{"compound": "β-Sr₂SiO₄", "space_group": "#14", "method": "DFT-PBEsol", "enthalpy of formation [eV/atom]": -3.12, "measured": "formation enthalpy -2329 kJ/mol, or -3.448 eV/atom (monoclinic)"}
{"compound": "tetragonal ScPt₂In", "space_group": "#123", "method": "DFT-PBEsol", "enthalpy of formation [eV/atom]": -0.89}
{"compound": "Co2AsTe2", "space_group": "P63/mmc", "system": "sheet, 1 layer", "method": "rVV10", "enthalpy of formation [eV/atom]": -0.07}
{"compound": "monoclinic Na₅AuBr₃Cl", "space_group": "#8", "method": "DFT-r2SCAN", "enthalpy of formation [eV/atom]": -1.58}
{"compound": "MnFe3Co2Ni4", "space_group": "Pmm2", "method": "DFT-HSE06", "remark": "doubtful: it relaxed to a cell whose proportions differ from the given one's by over 8%", "enthalpy of formation [eV/atom]": -0.13}
{"compound": "tetragonal Hf₂FePtSb₂", "space_group": "#122", "method": "DFT-r2SCAN", "enthalpy of formation [eV/atom]": -0.74}
{"compound": "Pd20Te7", "space_group": "R-3", "method": "r2SCAN+rVV10", "remark": "doubtful: it includes the strain energy of another functional's geometry", "enthalpy of formation [eV/atom]": -0.30}
{"compound": "MnFe5Pt2Ni8", "space_group": "P1", "method": "DFT-PBEsol", "enthalpy of formation [eV/atom]": -0.08}
{"compound": "Cs2BeO2", "space_group": "C2/m", "method": "MACE-MPA-0 (machine-learned potential)", "enthalpy of formation [eV/atom]": -1.88}
{"compound": "orthorhombic CeNiSi₄", "space_group": "#63", "method": "PET-OMat-S (machine-learned potential)", "enthalpy of formation [eV/atom]": -0.45}
{"compound": "MoTe2", "space_group": "P21/m", "method": "rVV10", "enthalpy of formation [eV/atom]": -0.17, "measured": "formation enthalpy -84 kJ/mol (powder, 298.15 K, quoted from O'Hare and Hope)"}
{"compound": "orthorhombic Sc₂Ti₆As₃P", "space_group": "#38", "method": "DFT-PBEsol", "enthalpy of formation [eV/atom]": -1.02}
{"compound": "rhombohedral In₄Al₂P₃Sb₃", "space_group": "#146", "method": "DFT-HSE06", "remark": "doubtful: it includes the strain energy of another functional's geometry", "enthalpy of formation [eV/atom]": -0.24}
{"compound": "KTl2Br3", "space_group": "Immm", "method": "PET-OMat-S (machine-learned potential)", "enthalpy of formation [eV/atom]": -1.29}
{"compound": "monoclinic TiV₅", "space_group": "#12", "method": "DFT-HSE06", "remark": "doubtful: it includes the strain energy of another functional's geometry", "enthalpy of formation [eV/atom]": 0.05}
{"compound": "YScPd", "space_group": "Pnma", "method": "DFT-r2SCAN", "enthalpy of formation [eV/atom]": -0.68}
{"compound": "trigonal TlNiGaF₆", "space_group": "#149", "method": "r2SCAN+rVV10", "remark": "doubtful: it includes the strain energy of another functional's geometry", "enthalpy of formation [eV/atom]": -2.49}
{"compound": "orthorhombic TiNb₂Ni₃Cu₃Al₃", "space_group": "#44", "method": "DFT-r2SCAN", "enthalpy of formation [eV/atom]": -0.38}
{"compound": "orthorhombic CsRbTe₃", "space_group": "#36", "method": "vdW-DF-cx", "enthalpy of formation [eV/atom]": -0.87}
{"compound": "triclinic Mg₄ZnIn₅", "space_group": "#2", "method": "DFT-HSE06", "remark": "doubtful: it includes the strain energy of another functional's geometry", "enthalpy of formation [eV/atom]": -0.07}
{"compound": "monoclinic Ba₃LaS₄", "space_group": "#13", "method": "DFT-HSE06", "remark": "doubtful: it includes the strain energy of another functional's geometry", "enthalpy of formation [eV/atom]": -2.29}
{"compound": "monoclinic Pd₇Ni₅", "space_group": "#12", "method": "MACE-MPA-0 (machine-learned potential)", "enthalpy of formation [eV/atom]": 0.04}
{"compound": "tetragonal YMoO₄", "space_group": "#141", "method": "DFT-r2SCAN", "enthalpy of formation [eV/atom]": -2.80}
{"compound": "tetragonal MgRu₂Ge₂", "space_group": "#139", "method": "MS-B86bl", "remark": "doubtful: it includes the strain energy of another functional's geometry", "enthalpy of formation [eV/atom]": -0.27}
{"compound": "monoclinic IrAg₂Zn₆", "space_group": "#12", "method": "DFT-PBEsol", "enthalpy of formation [eV/atom]": -0.13}
{"compound": "tetragonal PdAu₄Ag₄", "space_group": "#139", "method": "MS0", "remark": "doubtful: it includes the strain energy of another functional's geometry", "enthalpy of formation [eV/atom]": -0.08}
{"compound": "tetragonal WNi₃", "space_group": "#139", "method": "DFT-HSE06", "remark": "doubtful: it includes the strain energy of another functional's geometry", "enthalpy of formation [eV/atom]": 0.08}
{"compound": "tetragonal LaRuGe₃", "space_group": "#107", "method": "MACE-MPA-0 (machine-learned potential)", "enthalpy of formation [eV/atom]": -0.62}
{"compound": "SrLa2CuAg5", "space_group": "Amm2", "method": "DFT-PBEsol", "enthalpy of formation [eV/atom]": -0.22}
{"compound": "monoclinic ZrNbNiSi₂", "space_group": "#12", "method": "optB88-vdW", "remark": "doubtful: it includes the strain energy of another functional's geometry", "enthalpy of formation [eV/atom]": -0.73}
{"compound": "MnP-type NiSi", "space_group": "#62", "method": "vdW-DF2", "enthalpy of formation [eV/atom]": -0.23, "measured": "formation enthalpy -85.772 kJ/mol, or -0.44448 eV/atom"}
{"compound": "CaLa2Ag2Al7", "space_group": "R3m", "method": "DFT-HSE06", "remark": "doubtful: it includes the strain energy of another functional's geometry", "enthalpy of formation [eV/atom]": -0.46}